Computed values

SnSi3C4 in P-43m (-1% (111) biaxial strain) was studied in DFT (PBEsol) (remark: without LO-TO splitting), where its maximum zone-center phonon frequency (no LO-TO splitting) equals 797 1/cm.
Nb5B6 in Cmmm was studied in SevenNet-0 (machine-learned potential), where its volume equals 11 Å3/atom.
Within DFT (PBE), InScAl2N4 in P3m1 (+1% (10-10) biaxial strain) is found to have an electron effective mass of 0.26 m_0.
Within PBEsol+D3, 2H-SnS2 in P-3m1 is found to have a wavenumber of the lowest-lying optical phonon at the Brillouin zone centre (negative if imaginary) of 212.8 1/cm.
Ga4P2AsSb in Pmm2 was studied in DFT (PBE), where its heat of formation equals -0.3 eV per atom.
Within HSE06 hybrid DFT, a sheet of MoS2 (+0.75% uniaxial strain along a shortest lattice vector) is found to have an electron affinity (EA) of 4.0 eV.
AlB3N4 in R3m (at 3 GPa) was studied in DFT (PBE), where its volume equals 7 Å3/atom.
Within DFT (PBEsol), InFe3O6 in R3 (-1.5% (0001) biaxial strain) is found to have a volume of 10 Å3/atom.
Within SevenNet-l3i5 (machine-learned potential), V2CSi in R-3m (+1.5% (0001) biaxial strain) is found to have a volume of 12 Å3/atom.
ZrSnS3Se in P3m1 (-3.6% biaxial (0001) strain at constant perpendicular cell length) was studied in PBE+D3(BJ), where its energy difference ΔE with respect to the unstrained lattice equals 31.43 meV/atom and its average in-plane stress (tensile positive) equals -6.216 GPa.
AlB2As3 in Cmcm was studied in PET-OMat-S (machine-learned potential) (remark: doubtful: it includes the strain energy of another functional's geometry), where its heat of formation equals 0.4 eV per atom.
Pb2BiPS6 in C2/m was studied in DFT-LDA (remark: doubtful: it includes the strain energy of another functional's geometry), where its heat of formation equals -0.2 eV per atom.
Experiment gives unstrained YN (Fm-3m) a smallest direct gap of 1.45 eV (powder, optical absorption edge). Within RPBE, B1 YN (+0.8% [110] uniaxial strain) is found to have a computed lowest direct bandgap of 0.683 eV.
YNi2Si2 in I4/mmm (using the YPd2Si2 cell parameters) was studied in DFT (PBEsol) (remark: without LO-TO splitting), where its maximum zone-center phonon frequency (no LO-TO splitting) equals 302 1/cm.
Within DFT (PBE), Fe2Ni in I4/mmm (+1.6% biaxial (001) strain at constant perpendicular cell length) is found to have a DOS within ~0.2 eV of EF of 0.828 states/eV per atom, an average Fermi velocity of 3.479 10⁵ m/s, a spin polarization P close to the Fermi level of -53.51 %, a max. atomic spin moment ms of 2.614 μB, an energy difference ΔE with respect to the unstrained lattice of 6.074 meV/atom and an average in-plane stress (tensile positive) of 5.536 GPa.
When ZnSiO3 (C2/c) is measured, the volume is 11.05 Å³/atom (diffraction). ZnSiO3 in C2/m was studied in PET-MAD-S 1.6+D3(BJ) (machine-learned potential), where its volume equals 9 Å3/atom.
TaNbN in P4/nmm (-1.6% uniaxial strain along [110]) was studied in DFT (PBEsol), where its DOS within ~0.2 eV of EF equals 0.573 states/eV per atom, its energy difference ΔE with respect to the unstrained lattice equals 4.256 meV/atom and its σ (uniaxial, tension positive) equals -6.421 GPa.
As measured, unstrained MgCl2 (R-3m) has a band gap of 9.2 eV. Within HSE06@PBE, MgCl2 in P42/mnm (-2% (001) biaxial strain) is found to have a computed lowest direct bandgap of 6.033 eV.
Pt2Mo-type VNi2 in Immm (+1.5% (010) biaxial strain) was studied in MEAM (force field) (remark: doubtful: it relaxed to a cell whose proportions differ from the given one's by over 8%), where its energy difference ΔE with respect to the unstrained lattice equals 8.197 meV/atom and its average in-plane stress (tensile positive) equals 6.858 GPa.
Within DFT (PBEsol), Mg3HgO4 in Cm is found to have a crystal density of 5.332 g cm⁻³, a mean nearest-neighbour (NN) spacing of 1.998 Å, a lattice parameter a of 12.25 Å, a cell parameter along the b axis of 3.316 Å, a lattice parameter c of 11.65 Å and a lattice angle β of the conventional cell of 117.3 deg.
Within r2SCAN meta-GGA, GeBi2S2Te2 in I-4m2 (at 6 GPa) is found to have a lattice parameter a of 5.721 Å, a lattice parameter c of 11.59 Å, a crystal density of 7.087 g cm⁻³, a mean nearest-neighbour (NN) spacing of 2.808 Å, a shortest S nearest-neighbour distance of 2.816 Å and a longest center-to-vertex distance in the S coordination polyhedron of 2.862 Å.
Within DFT (PBEsol), cubic perovskite CsSnCl3 is found to have a C44 of 5.34 GPa, a Poisson's ratio νH in the Hill approximation of 0.323, a longitudinal sound velocity vl (polycrystalline) of 3.372 km/s, a vt (polycrystal) of 1.723 km/s and a Debye temperature derived from elastic moduli of 178.0 K.
Experimentally, YAlO3 (perovskite, Pnma) has a formation enthalpy of -1813.4 kJ/mol (298 K). hexagonal YAlO3 in P63/mmc was studied in DFT (PBEsol), where its heat of formation equals -3.4 eV per atom.
Within DFT (PBEsol), Cd2CuTi in P4/mmm (at 16 GPa) is found to have a DOS within ~0.2 eV of EF of 1.113 states/eV per atom and an average Fermi velocity of 3.082 10⁵ m/s.